MgCu2SnTe4 (space group I-42m, tetragonal) / DFT-r2SCAN / lattice constant a 6.231 Å / lattice constant c 12.36 Å / density 5.402 g/cm³ / mean distance to the nearest neighbour 2.641 Å
Mg2PN3 (space group Cmc21, orthorhombic) / DFT-r2SCAN / lattice constant a 9.712 Å / lattice constant b 5.645 Å / lattice constant c 4.692 Å / density 3.140 g/cm³ / mean distance to the nearest neighbour 1.777 Å [experimental value: a = 9.759, b = 5.635, c = 4.743 Å (diffraction, on the paper's own axes)]
LaNbS4 (space group C2/c, monoclinic) / DFT-HSE06 / lattice constant a 8.137 Å / lattice constant b 13.83 Å / lattice constant c 6.186 Å / density 4.260 g/cm³ / mean distance to the nearest neighbour 2.450 Å / β of the conventional cell 126.2 °
BaAgP (space group P63/mmc, hexagonal) / DFT-r2SCAN / lattice constant a 4.502 Å / lattice constant c 8.947 Å / density 5.841 g/cm³ / mean distance to the nearest neighbour 2.876 Å [experimental value: a = 4.496 Å (X-ray diffraction)]
ordered Ga0.4Al0.6As (space group Cm, monoclinic), under 4 GPa pressure / DFT-PBEsol / lattice constant a 13.07 Å / lattice constant b 3.944 Å / lattice constant c 9.655 Å / density 4.562 g/cm³ / mean distance to the nearest neighbour 2.412 Å / shortest distance from As to its first shell of neighbours 2.410 Å
BeCdZn2S4 (space group R3m, rhombohedral), (0001) biaxial strain, ε = -3% / DFT-r2SCAN / lattice constant a 3.674 Å / lattice constant c 38.54 Å / density 4.206 g/cm³ / mean distance to the nearest neighbour 2.253 Å / shortest distance from S to its first shell of neighbours 2.080 Å / longest distance from S to its first shell of neighbours 2.493 Å
Ti4MoWAl6 (space group C2/m), +1.6% uniaxial strain along [010] / DFT-r2SCAN / lattice constant a 8.143 Å / lattice constant b 8.543 Å / lattice constant c 5.786 Å / density 5.580 g/cm³ / mean distance to the nearest neighbour 2.689 Å / shortest distance from W to its first shell of neighbours 2.679 Å
HfPtS4 (space group P-3m1, trigonal), (0001) biaxial strain, ε = +2% / HSE06+D3 / lattice constant a 3.636 Å / lattice constant c 11.10 Å / density 6.557 g/cm³ / mean distance to the nearest neighbour 2.466 Å / shortest distance from Pt to its first shell of neighbours 2.395 Å / longest distance from Pt to its first shell of neighbours 2.395 Å
MnRhCoSi (space group F-43m, cubic) / DFT-r2SCAN / lattice constant a 5.796 Å / density 8.354 g/cm³ / mean distance to the nearest neighbour 2.510 Å
MgGeSb2O8 (space group C2/m) / DFT-HSE06 / lattice constant a 8.612 Å / lattice constant b 5.529 Å / lattice constant c 6.350 Å / density 5.149 g/cm³ / mean distance to the nearest neighbour 1.869 Å / β of the conventional cell 92.42 °
La7In (space group Fm-3m) / DFT-PBEsol / lattice constant a 10.04 Å / density 7.135 g/cm³ / mean distance to the nearest neighbour 3.550 Å / shortest distance from La to its first shell of neighbours 3.550 Å / longest distance from La to its first shell of neighbours 3.550 Å
HfMoGe (space group Pnma), +0.5% uniaxial strain along [010] / DFT-r2SCAN / lattice constant a 6.963 Å / lattice constant b 3.549 Å / lattice constant c 8.305 Å / density 11.23 g/cm³ / mean distance to the nearest neighbour 2.627 Å / shortest distance from Hf to its first shell of neighbours 2.755 Å
MgTiCuZn (space group F-43m, cubic), under 15 GPa pressure / DFT-r2SCAN / lattice constant a 5.989 Å / density 6.218 g/cm³ / mean distance to the nearest neighbour 2.593 Å / shortest distance from Mg to its first shell of neighbours 2.593 Å / longest distance from Mg to its first shell of neighbours 2.593 Å / change in volume -10.82 %
ordered MoSe0.5Te1.5 (space group Pm, monoclinic), -1.5% axial strain in the [100] direction / r²SCAN+D3(BJ) / lattice constant a 6.205 Å / lattice constant b 3.429 Å / lattice constant c 7.008 Å / density 7.280 g/cm³ / mean distance to the nearest neighbour 2.637 Å / shortest distance from Se to its first shell of neighbours 2.503 Å
LuCuO2 (space group R-3m, rhombohedral), (10-10) biaxial strain, ε = -1% / DFT-HSE06 / lattice constant a 3.457 Å / lattice constant c 16.96 Å / density 7.746 g/cm³ / mean distance to the nearest neighbour 1.915 Å / shortest distance from Cu to its first shell of neighbours 1.811 Å / longest distance from Cu to its first shell of neighbours 1.811 Å
In3PSb2 (space group Imm2, orthorhombic) / DFT-r2SCAN / lattice constant a 4.488 Å / lattice constant b 13.45 Å / lattice constant c 6.314 Å / density 5.395 g/cm³ / mean distance to the nearest neighbour 2.657 Å
TlLiCd3O4 (space group Cm, monoclinic) / DFT-r2SCAN / lattice constant a 11.99 Å / lattice constant b 3.641 Å / lattice constant c 8.602 Å / density 7.439 g/cm³ / mean distance to the nearest neighbour 2.139 Å / β of the conventional cell 133.3 °
Ga5Al2P3Sb4 (space group R3m) / DFT-r2SCAN / lattice constant a 4.142 Å / lattice constant c 71.07 Å / density 4.636 g/cm³ / mean distance to the nearest neighbour 2.480 Å / shortest distance from Al to its first shell of neighbours 2.367 Å / longest distance from Al to its first shell of neighbours 2.597 Å
Sc2ZrN2 (space group Immm, orthorhombic) / DFT-r2SCAN / lattice constant a 3.222 Å / lattice constant b 4.478 Å / lattice constant c 9.833 Å / density 4.896 g/cm³ / mean distance to the nearest neighbour 2.216 Å / mean distance from Zr to its 4 nearest neighbours 2.289 Å
hexagonal tungsten carbide, (11-20) biaxial strain, ε = -1.5% / DFT-r2SCAN / lattice constant a 2.886 Å / lattice constant c 2.793 Å / density 15.95 g/cm³ / mean distance to the nearest neighbour 2.173 Å / shortest distance from C to its first shell of neighbours 2.173 Å / longest distance from C to its first shell of neighbours 2.187 Å [experimental value: unstrained WC (hP2, P-6m2): a = 2.91 Å; unstrained WC (α, hexagonal, P-6m2): density 15.7 g/cm³ (293 K)]
tetragonal LaVO4 (space group I41/amd), at 3 GPa / DFT-r2SCAN / lattice constant a 7.390 Å / lattice constant c 6.516 Å / density 4.738 g/cm³ / mean distance to the nearest neighbour 1.828 Å / shortest distance from La to its first shell of neighbours 2.439 Å / longest distance from La to its first shell of neighbours 2.543 Å [experimental value: LaVO4 (I41/amd) at ambient pressure: a = 7.457, c = 6.548 Å (powder)]
geikielite (MgTiO3) (space group R-3) / DFT-r2SCAN / lattice constant a 5.054 Å / lattice constant c 13.88 Å / density 3.900 g/cm³ / mean distance to the nearest neighbour 1.900 Å [experimental value: a = 5.054, c = 13.898 Å (geikielite, ilmenite type, 299 K, X-ray diffraction), density 3.89 g/cm³]
PdNiIn2 (space group Fm-3m) / DFT-r2SCAN / lattice constant a 6.398 Å / density 10.01 g/cm³ / mean distance to the nearest neighbour 2.771 Å
Sr2Hf3O8 (space group C2/m, monoclinic) / DFT-HSE06 / lattice constant a 11.86 Å / lattice constant b 6.519 Å / lattice constant c 5.457 Å / density 7.054 g/cm³ / mean distance to the nearest neighbour 2.126 Å / β of the conventional cell 110.7 °